We ran DFT-r2SCAN on the point defect Ti_{Sc} in MgScSe₂I (I-4m2) (1 out of 5) and found that its lattice parameter a is 4.308 Å, its c lattice constant is 15.84 Å, its mean dopant–neighbour distance over the 4 closest atoms is 2.487 Å and its change in average atomic volume is -0.905 %.
When the point defect Ba_{Rb} (next to 4 As, 4 Ca, 4 Rb and 2 Sb) in Rb₂Ca₂AsSb (P4mm) (+1.5% (001) epitaxial strain, dopant fraction 1/8) is calculated with PET-OMat-S (machine-learned potential), the substitution energy is 0.03 eV.
We ran DFT-PBE on Ti₂SiGe (Cmmm) and found that its formation energy from the elements is -0.49 eV/atom.
We ran DFT-PBEsol on the (11-20) surface of WC-type NbN (P-6m2) (8.8 Å film) and found that its electron work function is 4.16 eV. Experimentally, NbN (phase not stated) has a work function of 3.92 eV.
We ran DFT-PBE on a (110)-oriented LiCuO surface (I4/mmm) (6.0 Å thick film) and found that its ionization potential (IP) is 4.01 eV.
We ran LAK on a (010)-oriented RuNiSi₂ surface (Pmn2₁) (5.5 Å thick film) and found that its electron work function is 4.83 eV.
We ran DFT (LDA) on Sc₄AlN₅ (C2/m) (remark: doubtful: the gap is so narrow that the bands may be crossed or inverted) and found that its calculated minimum direct band gap is 1.224 eV.
We ran DFT-PBE on a (010)-oriented PbCl2-type CaF₂ surface (5.5 Å thick film) and found that its mean NN distance is 2.217 Å, its distance between the top and bottom atomic planes of the slab is 5.147 Å and its shortest interatomic distance d_min is 2.153 Å.
We ran DFT-PBEsol on a (11-20)-oriented Ba₂AgAuBi₂ surface (P-6m2) (10.0 Å thick film) and found that its conduction band minimum below the vacuum level is 2.84 eV.
We ran DFT (LDA) on a neutral Te vacancy (next to 6 Ge) in Ge2SbGaTe5 (P3m1) (36-atom cell) and found that its near-Fermi-level density of states (DOS, window half-width ≈ 0.4 eV) is 0.331 states/eV per atom.
When a (010)-oriented Y₂Sc₃AlN₆ surface (C2/m) (4.9 Å thick film) is calculated with DFT-r2SCAN, the conduction band minimum below the vacuum level is 2.70 eV.
We ran DFT-r2SCAN on a neutral In vacancy in InGaN2 (P-4m2) (under -0.5% of biaxial strain in the (001) plane (on the ordered crystal's own axes), 32-atom cell) and found that its total spin magnetic moment of the cell is 3 μ_B and its maximum site-projected spin moment is 0.521 μ_B.
We ran DFT-PBEsol on a (100)-oriented LaCoSi surface (P4/nmm) (4.0 Å thick film) and found that its ionization potential (IP) is 3.07 eV.
When an isolated sheet of 3R-WS₂ (R3m) (number of layers: 1) is calculated with r²SCAN+D3(BJ), the mean NN distance is 2.406 Å, the vertical distance between the top and bottom atoms is 3.123 Å and the lattice parameter a is 3.170 Å.
We ran DFT-r2SCAN on the neutral point defect Va_{Ba} in Ba₂ScTaO₆ (P4/mmm) (30-atom host supercell, chemical potentials taken from the elemental phases) and found that its formation energy is 9.14 eV.
When a (10-10)-oriented wurtzite GaSb surface (7.6 Å thick film) is calculated with DFT-PBE, the E_surf is 0.37 J/m^2.
When the (010) facet of sinoite (Si₂N₂O) (5.5 Å thick film) is calculated with vdW-DF-cx (remark: doubtful: it includes the strain energy of another functional's geometry), the E_surf is 2.35 J/m^2.
When ScZn₃ (P6₃/mmc) is calculated with DFT-PBEsol, the near-Fermi-level density of states (DOS, window half-width ≈ 0.2 eV) is 0.470 states/eV per atom.
We ran DFT-r2SCAN on GeSb₂STe₃ (R3m) and found that its hole effective mass (harmonic mean over directions) is 0.094 mₑ.
When a (100)-oriented beta-Ga₂O₃ surface (C2/m) (6.0 Å thick film) is calculated with PBE+D3, the conduction band minimum below the vacuum level is 4.78 eV. Experimentally, the (100) surface of Ga2O3 (C2/m) has an electron affinity of 4 eV (single crystal, (100) face, photoemission spectroscopy).
We ran HSE06@PBE on InTe (P-6m2) and found that its calculated minimum direct band gap is 0.714 eV. Experimentally, InTe (tetragonal TlSe-type, I4/mcm) has a band gap of 0.4 eV (77 K, scanning tunnelling spectroscopy).
We ran HSEsol on B substituting for Ge in SnGeSiN4 (P21/m) (25% B) and found that its calculated largest E_g near the Fermi energy is 1.919 eV, its calculated E_LUMO − E_HOMO is 0.670 eV, its total spin magnetic moment of the cell is 1 μ_B and its maximum site-projected spin moment is 0.402 μ_B.
We ran PBE+D3(BJ) on a (11-20)-oriented Ga₂AlAs₃ surface (P3m1) (10.1 Å thick film) (remark: doubtful: it includes the strain energy of another functional's geometry) and found that its E_surf is 0.87 J/m^2.
When a (100)-oriented NiIrSi₂ surface (Pmn2₁) (6.9 Å thick film) is calculated with r²SCAN+rVV10 (remark: doubtful: it includes the strain energy of another functional's geometry), the E_surf is 2.45 J/m^2.